Calculated properties

titanium nitride (TiN) by r2SCAN (remark: doubtful: it includes the strain energy of another functional's geometry) -> formation energy per atom -1.92 eV per atom [observed: formation enthalpy = -334 kJ/mol]
(100)-oriented tetragonal MoGaAs surface in I4mm, d_slab = 6.6 Å by PBEsol -> N(E) within ~0.2 eV of E_F 0.772 states/eV per atom
monoclinic InGaAsSb in Cm by PBE+D3 -> calculated E_g 0.00 eV
tetragonal TaNbRu₂ in P4/mmm by PBEsol -> mean atomic volume 15.6 Å³ per atom
tetragonal Ga₄AlAs₅ in I4̄ by PET-OMat-S (machine-learned potential) (remark: without LO-TO splitting) -> highest phonon wavenumber at q = 0 (without LO–TO splitting) 334 cm-1
(110)-oriented orthorhombic NaSi₂N₃ surface in Cmc2₁, d_slab = 9.5 Å by PBEsol -> surface energy γ 1.51 J/m^2
trigonal GeSiCSn in P3m1, point defect B_C, 11.1% B doping by PBE -> lattice parameter a 3.743 Å, lattice parameter c 6.290 Å, average distance from the impurity site to its closest neighbour 1.998 Å, lattice volume change on a per-atom basis 0.392 %
NiPtAs4 in P21/c by PBE -> mean atomic volume 17.6 Å³ per atom
(110)-oriented rock-salt barium telluride surface, d_slab = 17.5 Å by PBE -> conduction band minimum below the vacuum level 2.63 eV [observed: BaTe (cubic, Fm-3m): electron affinity = 1.43 eV (298 K)]
cubic BYNO (Ba₂YNbO₆) in Fm3̄m, (110) surface plane, d_slab = 9.0 Å by PBE -> VBM depth below vacuum 5.31 eV
Zr2S2SeTe in Pm by PBE (remark: doubtful) -> N(E) within ~0.2 eV of E_F 0.128 states/eV per atom
tetragonal KMgBi in P4/nmm by HSE06@PBE -> calculated E_g 1.02 eV [observed: band gap = 0.02 eV (single crystal, 5.2 K, scanning tunnelling spectroscopy)]